{"formula": "rock-salt YS", "xc": "r²SCAN", "theoretical density [g/cc]": 4.76, "E_hull (compound itself excluded from the hull) [meV atom⁻¹]": -28, "crystal binding energy relative to isolated atoms [eV/atom]": 5.80, "N(EF) [per eV per atom]": 0.45, "observed": "density 4.92 g/cm³ (cubic)"}
{"formula": "Ti3Si2N6", "sg": "P-3m1", "xc": "r²SCAN", "crystal binding energy relative to isolated atoms [eV/atom]": 6.29, "N(EF) [per eV per atom]": 0.212}
{"formula": "O4 Y2", "sg": "C2/m, #12", "xc": "r2SCAN+rVV10", "volume [Å³/atom]": 12.7, "observed": "O4 Y2 (P21/c): volume 17.16 Å³/atom (diffraction)"}
{"formula": "Nb1 Ti1 (110) surface", "sg": "Cmmm, #65", "xc": "r²SCAN", "E_surf [J/m2]": 2.26}
{"formula": "Nb2 Ni1 Te6", "sg": "C2/m, #12", "xc": "r2SCAN+rVV10", "net magnetization [μ_B/atom]": 0.00}
{"formula": "Co3Ni7", "sg": "C2/m", "case": "(510) surface", "xc": "r²SCAN", "electron work function [eV]": 4.94}
{"formula": "P1 W1", "sg": "I41md, #109", "xc": "r²SCAN", "enthalpy of formation [eV/atom]": -0.38}
{"formula": "Ru1 Sb3 Zr5", "sg": "P63/mcm, #193", "xc": "r²SCAN", "theoretical density [g/cc]": 7.98, "E_hull (compound itself excluded from the hull) [meV atom⁻¹]": 82, "crystal binding energy relative to isolated atoms [eV/atom]": 5.43, "N(EF) [per eV per atom]": 0.94}
{"formula": "La2 Nb2 O12 Sr1 W1", "sg": "P21/c, #14", "xc": "r²SCAN", "aa component of the lattice thermal conductivity tensor at 600 K (BTE with r2SCAN force constants) [W/mK]": 1.28, "BTE-calculated b-direction phonon thermal conductivity κph at 600 K in r2SCAN [W/mK]": 1.39, "c-axis lattice thermal conductivity at 600 K from the Boltzmann transport equation with r2SCAN [W/mK]": 1.51, "thermal-conductivity-weighted median phonon mean free path at 600 K from r2SCAN BTE calculations [nm]": 5.0, "isotopically pure average lattice thermal conductivity at 600 K (r2SCAN, BTE) [W/mK]": 1.39, "τ_4ph⁻¹/τ_tot⁻¹ for heat-carrying modes (r2SCAN-BTE, T = 600 K) [%]": 11.5}
{"formula": "Fr2 Rb2 Se1", "sg": "R-3m, #166", "xc": "r²SCAN", "theoretical density [g/cc]": 3.17}
{"formula": "Ba2MnO4", "sg": "I4/mmm", "xc": "r2SCAN+U", "compression modulus [GPa]": 109}
{"formula": "Gd9Ti6NbO28", "sg": "R-3m", "xc": "r²SCAN", "min ω_opt(Γ) [cm-1]": -76}
{"formula": "Ge3 Mg1 Se4", "sg": "R3m, #160", "xc": "r2SCAN+rVV10", "enthalpy of formation [eV/atom]": -0.49}
{"formula": "Ag6Zn2Si", "sg": "Imm2", "xc": "r²SCAN", "net magnetization [μ_B/atom]": 0.00}
{"formula": "B2 Hf2 N1", "sg": "R-3m, #166", "xc": "PBEsol", "volume [Å³/atom]": 10.4}
{"formula": "Cu3TaTe4", "sg": "P-42m", "case": "(001) surface", "xc": "r²SCAN", "E_vac − E_VBM [eV]": 4.59}
{"formula": "S3 Sc5 Si2", "sg": "Cmmm, #65", "xc": "r²SCAN", "minimum over directions of the phonon-limited resistivity ρ at 300 K (r2SCAN, with SOC correction if any) [μΩ cm]": 23.99}
{"formula": "B2 O47 Si18 Zn8", "sg": "C2, #5", "xc": "r²SCAN", "computed E_gap [eV]": 4.46}
{"formula": "Au1 Ga1 Mg1", "sg": "Pnma, #62", "xc": "r²SCAN", "volume [Å³/atom]": 18.0, "observed": "Au1 Ga1 Mg1 (P-62m): volume 17.62 Å³/atom (296 K, diffraction)"}
{"formula": "GdTiMoO6", "sg": "P212121", "xc": "r2SCAN+U", "computed minimum vertical gap between the valence and conduction bands [eV]": 1.18}
{"formula": "F1 S1 Y1 (10-12) surface", "sg": "P-6m2, #187", "xc": "r²SCAN", "remark": "may be polar", "E_surf [J/m2]": 0.92}
{"formula": "Ca3 Gd4 Na1 Nb1 O28 Ta4 Ti3", "sg": "P1, #1", "xc": "Meep, on r2SCAN with the gap of HSE06", "wire-grid polarizer extinction ratio at 193 nm [dB]": 36.3, "pass-axis transmittance of the wire grid at 193 nm [%]": 24}
{"formula": "Ni3 S8 Zr4", "sg": "P3m1, #156", "xc": "r²SCAN", "theoretical density [g/cc]": 4.87, "E_hull (compound itself excluded from the hull) [meV atom⁻¹]": -1, "crystal binding energy relative to isolated atoms [eV/atom]": 5.49}
{"formula": "Ag1 Ga1 P4 Si2", "sg": "I-4, #82", "xc": "r2SCAN+rVV10", "computed minimum vertical gap between the valence and conduction bands [eV]": 1.42}
{"formula": "WMoO6", "sg": "P-1", "xc": "HSE06", "computed E_gap [eV]": 2.85}
{"formula": "O19 Ra4 Re6", "sg": "I23, #197", "xc": "r2SCAN, at 300 K with vibrations", "r2SCAN volume at 300 K including vibrational effects [Å³/atom]": 14.83}
{"formula": "In1 N1 S3 Zn3", "sg": "R3m, #160", "xc": "HSE06", "minimum vertical separation between the two lowest conduction bands near the CBM (HSE06, up to 5 eV) [eV]": 2.68}
{"formula": "ε-Cu15Si4", "xc": "r2SCAN, from the Fermi surface", "mean plasma energy ħω_p [eV]": 4.16}
{"formula": "Li2 N4 Th1 W1", "sg": "Pc, #7", "xc": "r²SCAN", "volume [Å³/atom]": 14.3}
{"formula": "As1 N3 Zn2", "sg": "Cmc21, #36", "xc": "r²SCAN", "compression modulus [GPa]": 170}
{"formula": "Al3CrZr24N32", "sg": "Pm-3m", "xc": "r²SCAN", "volume [Å³/atom]": 12.2}
{"formula": "In4Se3S2", "sg": "C2/m", "case": "(20-3) surface", "xc": "r2SCAN+rVV10", "electron work function [eV]": 4.78}